At the r2SCAN meta-GGA level, LaVOTe2 (space group C2/m, monoclinic) shows a mean atomic volume of 23.1 Å3/atom.
According to r2SCAN+rVV10, KCrO2F3 (space group Pmm2) has a mean atomic volume of 15.5 Å3/atom.
At the r2SCAN meta-GGA level, PdPtF6 (space group R-3, rhombohedral) shows a mean atomic volume of 13.1 Å3/atom. When it is measured, the volume is 13.11 Å³/atom (diffraction).
According to r2SCAN+U, Li3V4O8 (space group C2/m) has a mean atomic volume of 9.5 Å3/atom.
According to r2SCAN meta-GGA, AsSeI (space group P3m1, trigonal) has a mean atomic volume of 30.1 Å3/atom. In experiments on AsSeI (P21/c), the volume is 30.09 Å³/atom (diffraction).
According to vdW-DF3-opt2, Na3Cd2Cl7 (space group R-3m, rhombohedral) has a mean atomic volume of 25.9 Å3/atom.
At the r2SCAN+U level, Cs2NaCeF6 (space group P-3m1, trigonal) shows a mean atomic volume of 20.2 Å3/atom.
At the r2SCAN+rVV10 level, Cs2CoGaO4 (space group P1, triclinic) shows a mean atomic volume of 17.5 Å3/atom.
At the r2SCAN meta-GGA level, KTlCl4 (space group P21/c) shows a mean atomic volume of 30.7 Å3/atom. As measured, KTlCl4 (I41/a) has a volume of 30.33 Å³/atom (diffraction).
At the vdW-DF-cx level, BaMg4SnAs2 (space group R-3m, rhombohedral) shows a mean atomic volume of 26.3 Å3/atom.
According to r2SCAN meta-GGA, Fe12CuN4 (space group Im-3, cubic) has a mean atomic volume of 10.8 Å3/atom.
At the DFT (PBE) level, Bi4MnS7 (space group C2/m, monoclinic) shows a mean atomic volume of 25.1 Å3/atom. When it is measured, the volume is 24.44 Å³/atom (293 K, diffraction).